DFT results

Compound	Space group	System	Theory	Remark	Mean electron effective mass [m_e]	experimental value
RbNbCl<sub>6</sub>	-	two-dimensional (2D) nanosheet	r2SCAN	-	1.33	-
BaSrHf2O6	P4/mmm	-1% uniaxial strain along [010]	r2SCAN	-	0.48	-
AlB7N6P2	Cm	-	PBE+D3(BJ)	-	0.66	-
Li<sub>6</sub>LaYAs<sub>4</sub>	P2/m	-	PBE	doubtful	0.27	-
Sc<sub>2</sub>GaAlO<sub>6</sub>	P-6m2	-	PBEsol	-	0.54	-
SrPbTi2O6	P4/mmm	at 6 GPa	PBE	doubtful	0.63	-
In<sub>4</sub>GaScN<sub>6</sub>	Cm	-	PBEsol	-	0.15	-
KNaCl<sub>2</sub>	P-3m1	biaxially strained by +1.5% in the (0001) plane, cell otherwise fixed	rev-vdW-DF2	-	0.42	-
GeO	Cmc2<sub>1</sub>	pressure: 2 GPa	rev-vdW-DF2	-	0.35	-
MgZnSSe	Pmm2	-	PBEsol+SOC	-	0.17	-
Al3AsSb2	P-4m2	+2.25% uniaxial strain along [001]	PBE	-	0.10	-
GeBiSbTe4	R-3m	-1% uniaxial strain along [1-100]	r2SCAN+rVV10	-	0.12	-
cubic HfO2	Fm-3m	at 6 GPa	r2SCAN	-	0.84	-
ScGe<sub>2</sub>SbSe<sub>5</sub>	P3m1	-	LDA	-	0.59	-
Rb<sub>2</sub>HgF<sub>4</sub>	I4/mmm	pressure: 1.5 GPa	AM05	-	0.61	-
MgAl<sub>2</sub>ZrO<sub>6</sub>	P4/mmm	-	LDA	-	0.66	-
LaPb<sub>2</sub>TaO<sub>6</sub>	C2/m	-1.5% equibiaxial strain in (001)	PBE	-	0.36	-
InB<sub>5</sub>N<sub>6</sub>	P-62m	-	rev-vdW-DF2	-	0.98	-
BiTeCl	P63mc	+1.5% uniaxial strain along [0001]	r2SCAN+SOC	-	0.47	BiTeCl (P63mc): electron mass = 0.2 m_e (doped, in the basal plane, Shubnikov-de Haas oscillations)
Ca2CdSnF8	P4mm	-	optB88-vdW	-	0.79	-
SbSi<sub>2</sub>TaO<sub>8</sub>	I-4m2	-	PBE	-	1.10	-
KMoIn<sub>2</sub>F<sub>6</sub>	Fm-3m	-	PBE	-	0.52	-
Pb5STe4	I4/mmm	+0.75% biaxial strain in the (001) plane	PBE	-	0.20	-
ZrWO<sub>5</sub>	Pmm2	-	PBE	-	0.67	-
Ga2PAs	P3m1	-	GLLB-SC	-	0.18	-
Y<sub>2</sub>PF<sub>3</sub>	Cmmm	pressure: 6 GPa	r2SCAN	-	0.86	-
BaSrF2Cl2	Imma	-	r2SCAN+D4	-	0.57	-
Tl<sub>2</sub>SnCl<sub>6</sub>	Fm-3m	in the K<sub>2</sub>SnCl<sub>6</sub> lattice	PBE	-	0.54	-
PbFCl-type BiOBr	-	+1.5% axial strain in the [100] direction	r2SCAN+D3(BJ)	-	0.37	-
rutile SnO2	P42/mnm	+3.38% shear strain between [100] and [001]	PBE	-	0.17	unstrained SnO2 (rutile, P42/mnm): electron mass = 0.24 m_e
Pb<sub>2</sub>TiSnO<sub>6</sub>	Amm2	[010]–[001] shear strain: +3.6%	PBEsol	doubtful: the cells may differ in a second way, such as a distortion that only some of them made, so their differences needn't come from the stated change	0.37	-
δ-H<sub>3</sub>AlO<sub>3</sub>	-	-2% equibiaxial strain in (001)	PBE	-	0.42	-